Computed values

With PBEsol, we obtain for rock-salt tin monotelluride in No. 225 a volume of 31 Å³/atom. Measurements on it find a volume of 31.11 Å³/atom (diffraction). With PBE, we obtain for Ba$_{2}$TiTaO$_{6}$ in No. 123 a volume of 14 Å³/atom. Calculations on Sn$_{5}$ZnO$_{6}$ in No. 25 (under uniaxial strain of -1% in the [010] direction) with PBE+D3 (remark: doubtful: the gap is so narrow that the bands may be crossed or inverted) yield a theoretical min. direct gap of 1.422 eV. With PBE, we obtain for a sheet of ferrous selenide (biaxial strain ε$_{∥}$ = -1.6%) (remark: doubtful) a nearest-neighbor distance averaged over all atoms of 2.298 angstrom, a height difference Δz between the highest and lowest atoms of 2.828 angstrom, a shortest Se–X distance (X in the first shell) of 2.298 angstrom and a longest Se–X distance (X = first-shell neighbor) of 2.298 angstrom. With PBE, we obtain for cubic caesium antimonide in No. 225 (under 2 GPa) a harmonic average of the effective mass of holes over crystal directions of 0.544 m₀. Calculations on WSSe in No. 164 (under uniaxial strain of -1% in the [11$\bar{2}$0] direction) with GFN1-xTB (tight binding) yield a harmonic average of the effective mass of holes over crystal directions of 0.744 m₀, a strain energy of 1.094 meV per atom and a uniaxial normal stress (compression negative) of -1.975 GPa. Calculations on hexagonal cadmium telluride with LDA yield a harmonic average of the effective mass of holes over crystal directions of 0.156 m₀. Experimentally, CdTe (zincblende, F-43m) has a hole mass of 0.66 m_e (77 K). Calculations on ordered In$_{0.25}$Al$_{0.75}$N in No. 156 ((0001) biaxial strain, ε = -0.5%) with MACE-MPA-0 (machine-learned potential) yield a strain energy of 0.700 meV per atom and an avg. in-plane stress (+ = tension) of -1.901 GPa. With PW91, we obtain for niobium stannide in No. 221 ((111) biaxial strain, ε = -0.5%) (remark: doubtful) an average Fermi velocity of 2.959 10⁵ m/s. With PET-OMat-S (machine-learned potential), we obtain for RuFe in No. 221 a volume of 13 Å³/atom. Calculations on MoAg in No. 65 with PBE (remark: doubtful: it includes the strain energy of another functional's geometry) yield a formation energy per atom of 0.5 eV per atom. Calculations on RuPt in No. 123 with RPBE (remark: without LO-TO splitting) yield a maximum zone-center phonon frequency (no LO-TO splitting) of 192 cm-1. With LDA, we obtain for Sb$_{4}$AlP$_{2}$As$_{3}$ in No. 119 a density of states within about 0.2 eV of the Fermi energy of 0.389 states/eV per atom. Calculations on ordered CdS$_{0.5}$Se$_{0.5}$ in No. 156 with PBEsol yield a theoretical energy band gap of 0.5 eV. With HSE06, we obtain for a sheet of W2MoS6 a theoretical energy band gap of 2.5 eV. Calculations on ZrSi$_{2}$CGe$_{2}$ in No. 156 with PBEsol yield a ρ of 5.174 g/cm^3, a nearest-neighbor distance averaged over all atoms of 2.216 angstrom, a cell parameter a of 3.133 angstrom, a unit-cell edge length c of 11.50 angstrom and an average distance from the Zr site to its 10 nearest neighbors of 2.997 angstrom. With PET-OMat-S (machine-learned potential), we obtain for CuBiOTe in No. 129 ((100) biaxial strain, ε = -1%) a volume of 20 Å³/atom. Calculations on NbNi$_{4}$Sn in No. 216 (lattice parameters set to ZrNi$_{4}$Sn values) with r²SCAN yield a density of states within about 0.2 eV of the Fermi energy of 0.560 states/eV per atom, a spin polarisation in the vicinity of the Fermi level of -25.71 % and a maximum site-projected spin moment of 0.306 Bohr magnetons. Calculations on YFe$_{3}$ in No. 166 ([0001] axis strained by +1.5%, remaining dimensions unchanged) with PBEsol yield a density of states within about 0.4 eV of the Fermi energy of 1.041 states/eV per atom, a spin polarisation in the vicinity of the Fermi level of -11.40 %, a maximum site-projected spin moment of 2.021 Bohr magnetons, a strain energy of 2.519 meV per atom and a uniaxial normal stress (compression negative) of 3.431 GPa. Experiment gives unstrained YFe3 (R-3m) an ordered moment of 1.77 μB (polycrystal, for Fe, 2 K, mean over Fe sites). Calculations on LuCu5 in F-43m (-2% biaxial strain in the (001) plane) with PBEsol yield a ρ of 10.17 g/cm^3, a nearest-neighbor distance averaged over all atoms of 2.509 angstrom, a shortest Cu–X distance (X in the first shell) of 2.358 angstrom, a longest Cu–X distance (X = first-shell neighbor) of 2.968 angstrom and a strain perpendicular to the (001) plane of 2.353 %. With PBE+D3(BJ), we obtain for ordered LiGaS$_{0.5}$Se$_{1.5}$ in No. 156 (remark: without LO-TO splitting) a maximum zone-center phonon frequency (no LO-TO splitting) of 479 cm-1. Calculations on TiTa2NbC4 in Cm with PBE (remark: doubtful: it includes the strain energy of another functional's geometry) yield a formation energy per atom of -0.7 eV per atom. Calculations on CoPtNi$_{2}$Al$_{4}$ in No. 139 with SevenNet-l3i5 (machine-learned potential) yield a min. optical phonon freq. at Γ (imag. as negative) of 78.97 cm-1. With RPBE, we obtain for Rb3CrF6 in I4/mmm (remark: doubtful: it includes the strain energy of another functional's geometry) a formation energy per atom of -2.6 eV per atom.